DFT results

V2MoO8 in P2 / r2SCAN / average volume per atom: 13.0 A^3/atom [measured: V2MoO8 (Cmm2): volume = 13.18 Å³/atom (diffraction)]
TaSnS3Se in Pm, sheet, 2 layers / PBE+D3(BJ) / average nearest-neighbor distance ⟨dNN⟩: 2.493 angstrom / distance between the outermost atomic planes: 8.803 angstrom / average spacing between adjacent layers: 5.791 angstrom